{"compound": "orthorhombic mercury oxide", "measured": "volume 16.07 Å³/atom (diffraction)", "method": "r²SCAN+rVV10", "volume [Å³ per atom]": 16.0}
{"compound": "Sr2AuSi3", "space_group": "Fmmm", "method": "r²SCAN", "density [g/cm³]": 5.36, "energy above competing phases [meV/atom]": -79, "cohesive energy [eV/atom]": 4.19, "states at Fermi level [per eV per atom]": 0.11}
{"compound": "monoclinic Sb2SeS2", "space_group": "P21/m", "method": "PBEsol, of the electrons alone, at long wavelengths", "refractive index": 4.049, "birefringence": 0.698}
{"compound": "trigonal CsLa2Te3", "space_group": "P-3m1", "method": "BEEF-vdW", "formation energy [eV per atom]": -1.53}
{"compound": "hexagonal K3LuSi2O7", "space_group": "P63/mmc", "measured": "volume 15.09 Å³/atom (diffraction)", "method": "r²SCAN", "volume [Å³ per atom]": 15.2}
{"compound": "monoclinic NaAsS2", "space_group": "Pm", "method": "a fit to the RPA's screening (on r²SCAN's bands)", "inverse range of the screening [Å⁻¹]": 1.17}
{"compound": "trigonal LaIrI", "space_group": "P-3m1", "method": "PBE", "volume [Å³ per atom]": 35.0}
{"compound": "trigonal Tl2HgZnS4", "space_group": "P3m1", "method": "r²SCAN+rVV10", "density [g/cm³]": 7.01, "energy above competing phases [meV/atom]": 61, "cohesive energy [eV/atom]": 2.84}